r2SCAN meta-GGA run on YCoIn2 in Cmcm finished: g(EF) = 0.62 per eV per atom
r2SCAN+U run on FeP3O9 in P-1 finished: volume = 12.2 Å³/atom; vs experiment: FeP3O9 (Cc): volume = 12.08 Å³/atom (diffraction)